DFT results

r2SCAN+rVV10 gives P63mc CdSe(10-10) on C2/c Y2SiO5(10-1) a separation work of 0.654 J/m², a shortest distance across the interface of 2.22 angstrom and an interface dipole potential step ΔV of 0.419 eV.
r2SCAN+rVV10 predicts that Fm-3m Ag(100) on I4/mmm CaO2(001) (remark: this method failed a lab check: work of separation) has a separation work of 1.17 J/m².
r2SCAN+rVV10 gives I41/amd Sn(100) on Fm-3m Co(111) a separation work of 2.60 J/m², a shortest distance across the interface of 2.52 angstrom and a ΔΦ (film relative to the substrate) of -1.03 eV.
r2SCAN+rVV10 with HSE06 band edges gives AlAs(111)A [F-43m] covered by InSe(0001) [R3m] a valence band offset of the film with respect to the substrate of -1.11 eV and a conduction band offset of the film with respect to the substrate of -1.96 eV.
r2SCAN+rVV10 with HSE06 band edges predicts that Ca4Bi2O(001) [I4/mmm] with an Ag(100) [Fm-3m] overlayer (remark: this method failed a lab check: a barrier's change between two metals on one substrate) has an electron barrier height of 0.470 eV and a hole barrier height of 0.453 eV.
r2SCAN gives bcc sodium a mean atomic volume of 37.7 Å3/atom. Measurements on Na (Im-3m) find a volume of 37.98 Å³/atom (78 K, diffraction).
r2SCAN+rVV10 gives Ag2F(10-10) [P-3m1] on a ZnAl2Se4(100) [I-4] substrate a shortest distance across the interface of 2.55 angstrom and an interface dipole potential step ΔV of -0.0389 eV.
r2SCAN+rVV10 with HSE06 band edges gives I-4 ZnAl2Se4(001) on I-42m Cu2CdGeSe4(001) a valence band offset of the film with respect to the substrate of -0.776 eV and a conduction band offset of the film with respect to the substrate of 1.63 eV.
r2SCAN+rVV10 predicts that SnO2(110) [P4_2/mnm] on a CdSe(10-10) [P6_3mc] substrate has a separation work of 1.10 J/m², a shortest distance across the interface of 2.18 angstrom and an interface dipole potential step ΔV of 0.776 eV.
r2SCAN+rVV10 gives TiSe2(0001) [P-3m1] on a Sc2Si2O7(110) [C2/m] substrate a shortest distance across the interface of 3.01 angstrom and an interface dipole potential step ΔV of -0.113 eV.
r2SCAN+rVV10 predicts that MgCN2(01-12) [R-3m] on a Ca3BiN(100) [Pm-3m] substrate has a separation work of 0.851 J/m², a shortest distance across the interface of 2.10 angstrom and an interface dipole potential step ΔV of 0.620 eV.
r2SCAN+rVV10 with HSE06 band edges gives Cu2CdGeTe4(001) [I-42m] with a Pd2B(010) [Pnnm] overlayer (remark: this method failed a lab check: a barrier's change between two metals on one substrate) an electron barrier height of 0.224 eV and a hole barrier height of 0.302 eV.
r2SCAN with HSE06 band edges predicts that a-ZrO2 with a HfSc overlayer (remark: a learned potential made the glass; doubtful) has a hole barrier height of 4.30 eV.
r2SCAN+rVV10 gives Pt(111) [Fm-3m] on an AgYTe2(001) [P-42_1m] substrate, fit 2 (remark: this method failed a lab check: work of separation) a separation work of 1.86 J/m².
r2SCAN+rVV10 predicts that SrO(100) [Fm-3m] on a BiVO4(010) [C2/c] substrate has a separation work of 0.927 J/m², a shortest distance across the interface of 2.38 angstrom and an interface dipole potential step ΔV of -3.11 eV.
r2SCAN+rVV10 predicts that P63/mmc Ru(10-10) on R-3m CuCrO2(11-20) has a shortest distance across the interface of 2.13 angstrom and an interface dipole potential step ΔV of 0.962 eV.